WC gives an atomically thin sheet of HfZrSeSTe2 a WF of 4.98 eV. PW91 predicts that FePd6Ag (space group P4/mmm, No. 123) has a net spin moment of 0.56 μB per atom. LDA predicts that In2CS (space group P3m1, No. 156) has a compression modulus of 78 GPa. PBE predicts that Na2Bi2S3Te (space group Cm, No. 8) (+1.6% [100] uniaxial strain) has a cell volume per atom of 26.9 A^3/atom. r²SCAN predicts that Co2GeSi2 (space group I4/mmm) has a calculated band gap Eg of 0.00 eV. PBE predicts that NaCu2 (space group P6/mmm, No. 191) (remark: doubtful) has an average electron speed at the Fermi level of 9.671 10⁵ m/s. GFN1-xTB (tight binding) gives Si4GeSn3 (space group Cmm2, No. 35) (+0.8% biaxial strain parallel to (001)) a cell volume per atom of 25.8 A^3/atom. MACE-MPA-0 (machine-learned potential) predicts that CaAgGaSb2 (space group P3m1, No. 156) (+2% biaxial strain parallel to (0001)) has a ΔE vs. the undeformed cell of 5.061 meV per atom and an average in-plane stress (tensile positive) of 1.371 GPa. PBE+D3(BJ) predicts that W4Se7S (space group Cm, No. 8) (strained +1.5% in shear between [001] and [010]) has a calculated band gap Eg of 0.85 eV. GW (G0W0@PBE) gives NaBiS2 (space group R-3m, No. 166) (at 3 GPa) a calculated min. direct gap of 2.207 eV. As measured, NaBiS2 (alloy, Fm-3m) has a band gap of 1.4 eV (nanostructure, optical absorption). AM05 predicts that CdGa2S4 (space group Fd-3m, No. 227) has an electron band mass of 0.11 m0. Experiment gives CdGa2S4 (I-4) an electron mass of 0.19 m_e (single crystal, in the basal plane, 10 K, analysis of measured exciton spectra). PET-OMAD-S (machine-learned potential) predicts that NbMo2 (space group P-3m1) (+3.6% biaxial strain in the (0001) plane) has a lowest optical phonon frequency at Γ (imaginary shown as negative) of 168.7 cm^-1. LDA predicts that Ag5Al3Sb4 (space group Pmm2) has a cell volume per atom of 20.3 A^3/atom. PET-OMAD-S (machine-learned potential) predicts that ScTi3N4 (space group Pm-3m, No. 221) (at the lattice parameters of ScIn3N4) has a speed of sound (longitudinal, polycrystalline) of 7.189 km/s, a transverse sound velocity vt of the polycrystalline aggregate of 4.630 km/s and a ΘD (elastic) of 656.2 K. GLLB-SC predicts that chalcopyrite CuBS2 (+1.2% biaxial strain parallel to (001)) has a calculated min. direct gap of 2.932 eV. Experiment gives unstrained CuBS2 (I-42d) a band gap of 3.61 eV (powder, UV-Vis diffuse reflectance). BLYP gives SrAgSBr (space group P4/nmm, No. 129) (remark: doubtful: it includes the strain energy of another functional's geometry) a heat of formation of -1.34 eV per atom. PBE0 predicts that Cu2GaAlO4 (space group P-3m1) (+3% biaxial strain in the (0001) plane, other dimensions held) has a calculated band gap Eg of 3.17 eV. Experiment gives unstrained CuAl0.5Ga0.5O2 (alloy, R-3m) a band gap of 2.84 eV (optical absorption). PBE predicts that RuCuGa6 (space group P-6m2, No. 187) (remark: doubtful) has a density of states within about 0.2 eV of the Fermi energy of 0.394 states/eV per atom. GFN1-xTB (tight binding) predicts that GeSi7 (space group P-43m, No. 215) has a compression modulus of 82 GPa. PBE+D3(BJ) predicts that Janus SnSSe (space group P3m1, No. 156) (+3.6% strain along [11-20], no Poisson relaxation) has a lowest optical phonon frequency at Γ (imaginary shown as negative) of 134.8 cm^-1. LDA predicts that LiBiO3 (space group R-3, No. 148) has a lowest optical phonon frequency at Γ (imaginary shown as negative) of 92.29 cm^-1. WC gives ZrN (space group P63/mmc) (remark: without LO-TO splitting) a maximum zone-center phonon frequency (no LO-TO splitting) of 641 cm^-1. SevenNet-0 (machine-learned potential) gives Rb2AuCuO4 (space group Amm2, No. 38) (remark: without LO-TO splitting) a maximum zone-center phonon frequency (no LO-TO splitting) of 587 cm^-1. PBEsol predicts that a sheet of In8Te2Se5S has a calculated min. direct gap of 1.512 eV. PBEsol gives SiGe (space group R3m, No. 160) (remark: without LO-TO splitting) a maximum zone-center phonon frequency (no LO-TO splitting) of 475 cm^-1. In the lab, Si0.5Ge0.5 (diamond-type random alloy, Fd-3m) shows a highest zone-centre phonon of 490 cm⁻¹ (film, 300 K, Raman scattering). SevenNet-l3i5 (machine-learned potential) gives TiAlSb2 (space group P-4m2, No. 115) (remark: without LO-TO splitting) a maximum zone-center phonon frequency (no LO-TO splitting) of 250 cm^-1. PBEsol gives Cs2PbSnBr6 (space group Fm-3m, No. 225) (+1.6% strain along [001], no Poisson relaxation) a directional harmonic mean hole mass ⟨1/mh*⟩⁻¹ of 0.083 m0, a ΔE vs. the undeformed cell of 1.513 meV per atom and a longitudinal stress in uniaxial tension (+) or compression (−) of 0.780 GPa. GW (G0W0@PBE) gives rock-salt CdS (space group Fm-3m, No. 225) a calculated band gap Eg of 1.25 eV. In the lab, CdS (phase not stated) shows a band gap of 2.4 eV (direct, bulk). MEAM (force field) predicts that PdCo (space group R-3m, No. 166) (remark: not the ground state) has a cell volume per atom of 13.2 A^3/atom. PET-OMAD-S (machine-learned potential) predicts that Na2TiMoO6 (space group R3, No. 146) (-3% biaxial strain parallel to (0001)) has a cell volume per atom of 10.9 A^3/atom. r²SCAN gives cubic YH3 (+2.4% biaxial strain parallel to (001)) a cell volume per atom of 8.7 A^3/atom. In experiments on unstrained YH3 (P-3c1), the volume is 9.57 Å³/atom (diffraction). SevenNet-l3i5 (machine-learned potential) gives Pb4HgSnTe6 (space group P-3m1) a heat of formation of -0.33 eV per atom.